DFT results

* AuTe₂Cl [Cmcm]: r²SCAN+rVV10 main component Vzz of the EFG tensor at Au 20.8 ×10²¹ V/m², EFG asymmetry parameter η at the Au site 0.38, Au quadrupolar coupling magnitude 275 MHz, highest zero-field quadrupole resonance frequency of the Au nuclei 141 MHz
* Rb₂CuBr₇ [I4/mmm]: r²SCAN+rVV10 shifted to the HSE06 gap direct absorption coefficient at 589 nm 30 per μm
* cubic YN(100) grown on tetragonal AlInP₂(001) [zincblende (100)]: r²SCAN+rVV10 work per unit area to separate the interface into two free surfaces 1.66 J/m2, shortest nearest-neighbor distance across the interface 1.86 angstrom, interfacial dipole -1.62 eV
* Ge2TeSe [R3m], Te on Ge's site, site 3a at 0 0 0.17: hybrid DFT (HSE06) (0/2−) level relative to the valence band maximum 0.27 eV, (0/2−) level's depth below the conduction band minimum 0.18 eV
* KLiRuCl₆ [P3̄1c]: r²SCAN+rVV10 average K Bader charge 0.88 e, average Li Bader charge 0.91 e, average Ru Bader charge 1.45 e, average Cl Bader charge -0.54 e
* Pu₂TcAu [P4/mmm], 197Au Mössbauer parameters: DFT (r2SCAN) quadrupole splitting ΔEQ of Au 0.20 mm/s, main component Vzz of the EFG tensor at Au 1.92 ×10²¹ V/m², EFG asymmetry parameter η at the Au site 0.00
* GaN with an amorphous Ba₀.₇Al₀.₃O₁.₁₅ overlayer: DFT (r2SCAN) (remark: a learned potential made the glass) density of the insulating layer 4.725 g cm⁻³, gate dielectric optical permittivity ε_opt 3.229
* double perovskite Ba₂NiOsO₆: DFT (r2SCAN) Weiss constant θ 217 K
* C₁₄H₁₅BrClN₃O₃ [P1̄]: r²SCAN+rVV10 shifted to the HSE06 gap direct absorption coefficient at 589 nm 5.6 per μm
* Ba6PtIn2 [P21/c]: DFT (r2SCAN) main component Vzz of the EFG tensor at Pt -5.52 ×10²¹ V/m², EFG asymmetry parameter η at the Pt site 0.89
* Rb₂CoCrS₄ [Fddd]: r²SCAN+rVV10 shifted to the HSE06 gap refractive index at 589 nm for light polarized along a 3.58, index of refraction along b at a wavelength of 589 nm 2.24, real part of the refractive index for E ∥ c at 589 nm 2.35
* NaBC [P6̄m2]: r²SCAN shifted to the HSE06 gap direct absorption coefficient at 589 nm 11 per μm
* NaAg₂VF₈ [Pm]: r²SCAN+rVV10 net spin moment 0.00 μ_B/atom
* CsLaCdTe₃ [Cmcm]: r²SCAN+SOC thermoelectric power of the undoped crystal at 900 K -147 μV K⁻¹
* orthorhombic BiInO₃(010) grown on cubic HfO₂(110): r²SCAN+rVV10 with HSE06 band edges (remark: this method missed its lab check) conduction band offset ΔEc (positive if lower in HfO₂) -1.39 eV
* Na [Im3̄m]: AM05 isotropic modulus of rigidity 2.78 GPa, Young's modulus (isotropic average) 7.40 GPa, isotropic Poisson ratio ν 0.334, elastic stiffness coefficient c11 8.4 GPa, elastic stiffness coefficient c12 6.9 GPa, elastic stiffness coefficient c13 6.9 GPa [observed: shear modulus = 2.53 GPa, Young's modulus = 3.9 GPa (polycrystal, 295 K, nanoindentation), Poisson's ratio = 0.315 (bcc, 90 K), C11 = 7.39 GPa (cubic, single crystal, 299 K), C12 = 6.22 GPa (cubic, single crystal, 299 K)]